Simulation summary

## aluminum trichloride in R$\bar{3}$, #148, at 3 GPa
r2SCAN+D3(BJ) results
volume per atom: 20.0 A^3/atom
lab value: AlCl3 (C2/m) at ambient pressure: volume 22.09 Å³/atom (diffraction)

## γ''-NbNi$_3$
vdW-DF-cx results
volume per atom: 11.9 A^3/atom
lab value: volume 12.14 Å³/atom (diffraction)

## BeMgS$_4$Zn$_2$ in P3m1, #156
TM results
remark: doubtful: the cell isn't fully relaxed
volume per atom: 18.8 A^3/atom

## Cr$_3$Ti in Immm, #71
r2SCAN results
volume per atom: 12.4 A^3/atom

## Co$_2$PbSn$_3$ in Fmm2, #42, at 2 GPa
r2SCAN+SOC results
volume per atom: 18.3 A^3/atom

## Ba$_2$O$_6$SbSc in Fm$\bar{3}$m, #225
r2SCAN results
volume per atom: 13.9 A^3/atom

## Hf3Zn in Pm-3m
SG4 results
volume per atom: 19.3 A^3/atom

## Al$_2$As$_2$In$_3$P$_3$ in R3m, #160
PET-OMat-S (machine-learned potential) results
volume per atom: 25.2 A^3/atom

## Cu$_2$MgY in Fm$\bar{3}$m, #225
PET-MAD-S 1.6 (machine-learned potential) results
volume per atom: 18.3 A^3/atom

## ordered Cd$_{0.25}$Zn$_{0.75}$Te in R3m, #160
AM05 results
volume per atom: 29.8 A^3/atom

## Al4NP3 in R3m
r2SCAN+D3(BJ)-ATM results
volume per atom: 17.7 A^3/atom

## CdHg5S2Se4 in P1
MACE-MPA-0 (machine-learned potential) results
volume per atom: 29.6 A^3/atom

## AlInPSb in Pmm2, #25
r2SCAN+D4 results
volume per atom: 26.9 A^3/atom

## γ-magnesium orthogermanate, +1.5% uniaxial strain along [001]
PET-OMAD-S (machine-learned potential) results
volume per atom: 10.2 A^3/atom
lab value: unstrained Mg2GeO4 (Fd-3m): volume 10.01 Å³/atom (diffraction)

## cubic perovskite BaMoO$_3$, +3.6% biaxial strain in the (001) plane
PBEsol+U results
volume per atom: 13.6 A^3/atom

## silicon ditelluride in Ibam, #72, at 6 GPa
r2SCAN+D4 results
volume per atom: 26.8 A^3/atom

## CdNi in Pnma, #62
LDA results
volume per atom: 13.8 A^3/atom
lab value: CdNi (Fd-3m): volume 15.41 Å³/atom (293 K, diffraction)

## Ag$_2$F$_6$RbRh in R$\bar{3}$, #148, +0.8% biaxial strain in the (11-20) plane
PBEsol results
volume per atom: 16.5 A^3/atom

## rhombohedral ordered CdS$_{0.25}$Se$_{0.25}$Te$_{0.5}$ in R3m, (0001) biaxial strain, ε = -1%
r2SCAN results
volume per atom: 30.6 A^3/atom

## F$_6$MnPb in R$\bar{3}$, #148
r2SCAN results
volume per atom: 14.5 A^3/atom

## vanadium(V) sulfide in P2$_1$/m, #11
HSE06+D3(BJ) results
volume per atom: 19.1 A^3/atom

## Ag2ZnAsS4 in I-42m
HSE06 results
volume per atom: 22.5 A^3/atom

## hafnium tungstate in P$\bar{3}$m1, #164, -0.8% biaxial strain in the (0001) plane
r2SCAN+D3(BJ)-ATM+SOC results
volume per atom: 16.1 A^3/atom

## AlB2-type tantalum diboride in P6/mmm, #191, +1.2% biaxial strain in the (10-10) plane
BEEF-vdW results
volume per atom: 9.4 A^3/atom
lab value: unstrained TaB2 (P6/mmm): volume 8.98 Å³/atom (diffraction)